Crystal; Symmetry; System; observed; Theory; Remark; Result
Au3In; Pmmn; -; volume 17.98 Å³/atom (diffraction); r2SCAN meta-GGA; -; volume 18.4 Å³/atom
monoclinic Ag₂HgSnTe₂S₂; C2; Al_Sn defect, in the growth limit that most favours this defect; -; r2SCAN+rVV10 with HSE06 band edges; -; formation energy with Fermi level in mid gap 0.88 eV
orthorhombic ZnSO₄(110) slab; Cmcm; O-terminated, with S and 2 O beneath, from the bulk band edges; -; r2SCAN meta-GGA; -; ionization potential 10.22 eV
rhombohedral Zn₃GaAlSe₆(11-20) slab; R3; terminated by Se (out of Zn₂Se₃), with Zn beneath, from the bulk band edges; -; HSE06 hybrid DFT; -; ionization potential 6.35 eV
orthorhombic inverse perovskite Ca₃SiO; Pnma; V_Si defect; -; r2SCAN with HSE06 band edges; further charges may be stable; "transition level above valence band (+2/+1) 0.60 eV; transition level below conduction band (+2/+1) 0.01 eV; transition level above valence band (+1/0) 0.61 eV; transition level below conduction band (+1/0) 0.00 eV"
trigonal Ba₃MgNb₂O₉; P-3m1; neutral V_Nb defect, niobium-rich environment; -; r2SCAN meta-GGA; -; "unrelaxed formation energy 19.07 eV; change of net moment 1 μB"
Al₁₋ₓRhₓ (x = 0.746); Fm-3m; substitutionally disordered alloy; -; r2SCAN meta-GGA; -; "mean nearest neighbour distances (Al–Al) 2.85 Å; mean nearest neighbour distances (Al–Rh) 2.64 Å; mean nearest neighbour distances (Rh–Rh) 2.71 Å"
tetragonal MnRuO₄(110) slab; I4₁md; terminated by 2 O, with MnRu beneath; -; r2SCAN meta-GGA; -; tensile surface stress averaged over directions 1.0 N/m
monoclinic YAgSn₂S₄(100) slab; P2/m; terminated by half a plane of AgSn, with 2 S beneath; -; r2SCAN meta-GGA; -; "outer atoms move out from slab middle (Ag) -0.94 Å; outer atoms move out from slab middle (Sn) -0.24 Å"
cation-ordered wurtzite Zn₃WN₄(110) slab; -; Zn-terminated, with N and Zn beneath, from the bulk band edges; -; r2SCAN meta-GGA; -; ionization potential 5.64 eV
tetragonal B₂AsP; P-4m2; O_P defect; -; r2SCAN with HSE06 band edges; -; emission width at 300 K (electron capture at charge +1) 0.25 eV
trigonal K₂GeF₆; -; O_F defect; -; r2SCAN with HSE06 band edges; -; "transition level above valence band (+1/0) 1.84 eV; transition level below conduction band (+1/0) 6.90 eV; transition level above valence band (0/-1) 4.80 eV; transition level below conduction band (0/-1) 3.94 eV"
monoclinic Sr₂Ge₃O₈(100) slab; C2/m; Sr-terminated, with O beneath, from the bulk band edges; -; r2SCAN meta-GGA; -; ionization potential 2.64 eV
HgInAsSe; R3m; As vacancy; -; HSE06 hybrid DFT; -; "transition level above valence band (+3/+2) 0.18 eV; transition level below conduction band (+3/+2) 0.03 eV; transition level above valence band (+2/+1) 0.19 eV; transition level below conduction band (+2/+1) 0.01 eV"
trigonal As₂Se₃; P-3m1; -; -; HSE06 hybrid DFT; -; calculated layer band gap 1.16 eV
trigonal CaTiTeO₆; P312; Sb_Te defect; -; r2SCAN with HSE06 band edges; further charges may be stable; "transition level above valence band (0/-1) 1.37 eV; transition level below conduction band (0/-1) 2.92 eV"
monoclinic Ba₂GaGeN; P2₁/m; V_N defect; -; r2SCAN+rVV10 with HSE06 band edges; further charges may be stable; "transition level above valence band (+1/0) 0.37 eV; transition level below conduction band (+1/0) 0.01 eV"
Y2MoO3(SeO3)3; P-1; interstitial H; -; r2SCAN with HSE06 band edges; -; emission width at 300 K (hole capture at charge 0) 0.62 eV
Ag2ZnGeSe4; I-4; Ag on Zn's site; -; r2SCAN with HSE06 band edges; further charges may be stable; "unpaired electrons (charge 0) 1; unpaired electrons (charge -1) 0.00"
Ca3TeO6; P21/c; (010) surface, ending in O over O and CaO, from the bulk band edges; -; r2SCAN meta-GGA; -; electron affinity 2.36 eV
OsTe2; Pnnm; F on Te's site; -; HSE06 hybrid DFT; -; "transition level above valence band (+1/0) 0.29 eV; transition level below conduction band (+1/0) 0.83 eV; transition level above valence band (0/-1) 0.55 eV; transition level below conduction band (0/-1) 0.58 eV"
wurtzite BeO; P6₃mc; Ta diffusing interstitially, charge state +5; -; r2SCAN meta-GGA; "r2SCAN's barrier changed by +0.32 eV from the smaller supercell to the larger, so it may not be converged in the cell's size; In r2SCAN another form that isn't compact lies up to 0.2 eV below the one that the barrier counts from"; "migration barrier (within the (0 0 1) plane) 2.13 eV; upper bound on the migration barrier (in all three dimensions) 2.27 eV"
θ-Al₂O₃; -; Mg_Al defect, Wyckoff position 4i (0.34, 0, 0.18), at the chemical potential limit that most favours the defect; -; r2SCAN with HSE06 band edges; further charges may be stable; "formation energy with Fermi level at valence band top (charge 0) 1.86 eV; formation energy with Fermi level at valence band top (charge -1) 3.32 eV"
monoclinic Ba₃SnP₃(100) slab; P2₁/c; Ba-terminated, with SnP beneath; -; r2SCAN+rVV10; -; surface energy 0.81 J/m2